Simulation summary

## FeNbF6 [Fm-3m], -1% equibiaxial strain in (001)
r²SCAN results
volume: 16 A^3/atom
measured: unstrained FeNbF6 (R-3): volume = 14.85 Å³/atom (diffraction)

## Pt4GaSi [P4/mmm]
r²SCAN results
volume: 16 A^3/atom

## NaCl-type gallium phosphide
HISS results
volume: 16 A^3/atom
measured: GaP (F-43m): volume = 20.24 Å³/atom (diffraction)

## HfZrTaNbGe2 [C2/c]
HSE results
volume: 18 A^3/atom

## In2AlSb3 [P3m1]
r²SCAN results
volume: 33 A^3/atom

## LaAgPt2Al2 [Cccm]
PET-OMAD-S (machine-learned potential) results
volume: 18 A^3/atom

## TiNb2Si2C5 [P3m1]
HSEsol results
volume: 12 A^3/atom

## Pt [Fm-3m], +3% uniaxial strain along [111]
AM05 results
volume: 15 A^3/atom
measured: unstrained Pt (Fm-3m): volume = 15.09 Å³/atom (diffraction)

## Al3NPAs [P3m1], ε_[1-100] = +2%, uniaxial
AM05 results
volume: 18 A^3/atom

## Co3Si [Pm-3m], +0.75% biaxial strain in the (111) plane
SevenNet-l3i5 (machine-learned potential) results
volume: 11 A^3/atom

## KAuSe [Cmcm]
vdW-DF-C09 results
remark: doubtful: it relaxed to a cell whose proportions differ from the given one's by over 8%
volume: 27 A^3/atom
measured: volume = 29.27 Å³/atom (diffraction)

## Cu2CdGeS2Se2 [Fmm2], -1.2% equibiaxial strain in (001)
HSE results
volume: 22 A^3/atom

## ordered PbSe0.8Te0.2 [R-3m], pressurized to 2 GPa
PET-MAD-S 1.6 (machine-learned potential) results
volume: 29 A^3/atom

## Pt3VSe2Te6 [P3m1]
rVV10 results
volume: 26 A^3/atom

## MgTiAuPt [F-43m]
MACE-MPA-0 (machine-learned potential) results
volume: 17 A^3/atom

## Ru2IrAg [Pmmm]
r²SCAN-L results
volume: 15 A^3/atom